Crystal, Space group, System, Theory, Volume [Å3/atom], lab value
Na2BeF4, R3, -, r2SCAN+rVV10, 17.1, Na2BeF4 (P21/c): volume 12.51 Å³/atom (diffraction)
hexagonal LaNi4Cu, "P6/mmm, No. 191", -, r²SCAN, 14.2, -
orthorhombic MnRh2H, "Pnma, No. 62", -, r²SCAN, 11.0, -
rhombohedral iron oxyhydroxide (FeO(OH)), "R3m, No. 160", -, r2SCAN+U+rVV10, 9.3, FeO(OH) (Cmc21): volume 9.31 Å³/atom (diffraction)
tetragonal NaLiMn2N2, "P4mm, No. 99", -, r2SCAN+rVV10, 11.6, -
KV3O5, P21, -, r2SCAN+U, 11.9, -
monoclinic BaIn2Ge6, "P2/m, No. 10", -, r²SCAN, 26.3, -
hexagonal Cs2CaMgF6, "P63/mmc, No. 194", -, r2SCAN0, 16.9, -
tetragonal Zr4IrBi2, "I4/mcm, No. 140", -, r²SCAN, 24.1, -
trigonal MgBeSi3C4, "P3m1, No. 156", -, GGA-PBE, 10.0, -
monoclinic Li3Fe2As3O8, "Pm, No. 6", -, r2SCAN+U, 11.6, -
tetragonal AlV2O4, "I41/amd, No. 141", -, r2SCAN+U, 10.1, AlV2O4 (Fd-3m): volume 9.82 Å³/atom (diffraction)
monoclinic K8LaMn, "C2/m, No. 12", -, r²SCAN, 65.1, -
AgSO4, C2/c, -, r²SCAN, 13.5, -
rhombohedral ScAlSe3, "R3m, No. 160", -, r2SCAN+rVV10, 24.4, -
monoclinic Fe(OH)3·H2O, "Pc, No. 7", -, r2SCAN+U+rVV10, 7.2, -
trigonal Ti7Fe9Al2, "P-3m1, No. 164", -, r²SCAN, 12.4, -
orthorhombic ZnZr2N2Cl4, "Pmm2, No. 25", -, r2SCAN+rVV10, 21.1, -
tetragonal Rb2PbCl4, "I4/mmm, No. 139", -, r2SCAN+rVV10, 36.6, -
TlMnRhSe3, P63mc, -, r²SCAN, 23.5, -
shandite Co3Sn2S2, -, -, GGA-PBE, 15.8, volume 15.54 Å³/atom (diffraction)
hexagonal Zr2Cu, "P6222, No. 180", -, r²SCAN, 19.1, Zr2Cu (I4/mmm): volume 19.33 Å³/atom (diffraction)
tetragonal cesium silver bismuth chloride (Cs2AgBiCl6), "P4/mmm, No. 123", -, HSEsol, 31.1, "Cs2AgBiCl6 (Fm-3m): volume 31.43 Å³/atom (293 K, diffraction)"
orthorhombic KMnO2, "Pmc21, No. 26", -, r²SCAN, 14.0, -
tetragonal Cr2TaO6, "P42/mnm, No. 136", -, GGA-PBE, 10.6, -
rhombohedral YNiPt2, "R-3m, No. 166", -, r²SCAN, 17.0, -
rhombohedral technetium mononitride (TcN), "R3m, No. 160", -, r²SCAN, 11.1, -
KNaSiO3, P31m, -, r²SCAN, 15.1, -
KTlCr2Se4, P2/m, -, r²SCAN, 23.5, -
monoclinic NaVW2O8, "P2, No. 3", -, r²SCAN, 11.4, -
hexagonal La3HfSb5, "P63/mcm, No. 193", without spin polarization, r2SCAN+rVV10, 28.3, -
hexagonal Gd2CuSb2, "P63/mmc, No. 194", -, r²SCAN, 25.5, -